First-principles data

With DFT-LDA, we obtain for trigonal As₃Se₂S in P3̄m1 a computed electronic band gap of 0.00 eV. Calculations on a sheet of HfSnSe4 (+0.5% biaxial strain in its plane) with GGA-PBE yield a computed electronic band gap of 0.00 eV. When BaFe2Se3 (Pnma) is measured, the band gap is 0.25 eV (single crystal, 300 K, optical conductivity onset from reflectivity). With DFT-LDA, we obtain for orthorhombic BaFe₂Se₃ (barium iron selenide) in Cmcm a computed electronic band gap of 0.00 eV. Calculations on rhombohedral AlB₂N₃ in R32 (external pressure of 1 GPa) with rVV10 yield a computed electronic band gap of 2.17 eV. As measured, Si0.5Ge0.5 (alloy, amorphous) has an optical gap of 1.43 eV (film, hydrogenated a-Si,Ge:H, about 50 at.% Ge, magnetron sputtered, Tauc plot). With GW (G0W0 from PBE), we obtain for trigonal SiGe in P3̄m1 (remark: doubtful: the step to a band edge, which was taken from another method's bands, may not hold here) a computed electronic band gap of 0.65 eV. Measurements on unstrained ZrTiO4 (alloy, Pbcn) find a band gap of 3.65 eV (diffuse reflectance at room temperature). With DFT-LDA, we obtain for ZrTiO4 in C2/m (+0.75% biaxial strain in the (010) plane) a computed electronic band gap of 3.24 eV. As measured, unstrained GaAs (sphalerite, F-43m) has a band gap of 1.42 eV (298 K). With HSE06@PBE, we obtain for rhombohedral GaAs (gallium arsenide) in R3̄m (at the lattice parameters of GaP) a computed electronic band gap of 0.59 eV. With rev-vdW-DF2, we obtain for WMoTe4 in C2/m (+0.75% uniaxial strain along [010]) a computed electronic band gap of 0.74 eV. As measured, unstrained TlPbI3 (Cmcm) has a band gap of 2.3 eV (indirect). Calculations on orthorhombic TlPbI₃ (thallium lead iodide) in Cmcm (applied [001]–[100] shear of +3%) with HSEsol yield a computed electronic band gap of 2.81 eV. With GGA-PBE, we obtain for cubic perovskite KNbO₃ (-2.4% uniaxial deformation along [111]) a computed electronic band gap of 1.47 eV. As measured, CdZn3O4 (alloy, P63mc) has a band gap of 2.46 eV (film, near-band-edge luminescence). Calculations on monoclinic CdZn₃O₄ (cadmium zinc oxide) in Cm (+1% uniaxial deformation along [100]) with HSE06@PBE yield a computed electronic band gap of 1.86 eV. In experiments on WSSe (R3m), the optical gap is 1.84 eV (film, 1 layer, photoluminescence band centre). Calculations on WSSe in R3m with GFN1-xTB (tight binding) yield a computed electronic band gap of 1.43 eV. With r2SCAN meta-GGA, we obtain for tetragonal Li₂LuCl₅ (lithium lutetium chloride) in I4/m (-2.25% uniaxial deformation along [110]) a computed electronic band gap of 5.39 eV. In the lab, Al0.5In0.5N (alloy, wurtzite, P63mc) shows an optical gap of 2.56 eV (film, sputtered on sapphire, degenerate n-type 10^20-10^21 cm-3, Burstein-Moss shifted). With r2SCAN meta-GGA, we obtain for monoclinic InAlN₂ (indium aluminum nitride) in Cm a computed electronic band gap of 1.60 eV. In the lab, ZnS (phase not stated) shows a band gap of 3.6 eV (300 K). Calculations on ZnS in P63/mmc with HSE03 yield a computed electronic band gap of 1.31 eV. Calculations on cubic SnSi₇ (tin silicide) in P4̄3m with HSE06@PBE yield a computed electronic band gap of 0.71 eV. With HSE06@PBE, we obtain for kieserite-type MgH₂SeO₅ a computed electronic band gap of 5.43 eV. With GGA-PBE, we obtain for trigonal ZnSiN₂ in P3m1 ((112̄0) biaxial strain, ε = +3%) a computed electronic band gap of 0.29 eV. With B3LYP, we obtain for Ag2BrI in R3m a computed electronic band gap of 2.48 eV. Measurements on GeSb4Te7 (amorphous) find an optical gap of 0.5 eV (film, optical transmission). Calculations on trigonal GeSb₄Te₇ (+2% biaxial strain parallel to (0001), zero out-of-plane strain) with DFT-LDA (remark: doubtful: the gap is so narrow that the bands may be crossed or inverted) yield a computed electronic band gap of 0.05 eV. Calculations on monoclinic AlTaO₄ (aluminum tantalum oxide) in P2/c with HSE06@PBE yield a computed electronic band gap of 5.53 eV. Calculations on hexagonal WMoO₂S₂ in P6̄m2 (external pressure of 2 GPa) with DFT-LDA yield a computed electronic band gap of 0.00 eV. As measured, InAs0.50Sb0.50 (alloy, zinc blende, F-43m) has a band gap of 0.11 eV (film, 5 K, magneto-infrared transmission). Calculations on trigonal In₂AsSb in P3m1 with WC yield a computed electronic band gap of 0.00 eV. With HSE06 hybrid DFT, we obtain for rhombohedral InScN₂ (indium scandium nitride) in R3m a computed electronic band gap of 1.83 eV.